| formula | symmetry | theory | result |
|---|---|---|---|
| AlBaLaO5Sr | Ima2 | an estimate of Ce³⁺'s light (PBEsol ΔSCF and a learned potential's force constants) | estimated Stokes shift of the Ce³⁺ emission 0.27 eV; predicted full width at half maximum of each of the two Ce³⁺ emission sub-bands at 300 K 213 meV |
| AlLiO2 | I-42d | GW (G0W0 from r2SCAN) | calculated bandgap 8.59 eV |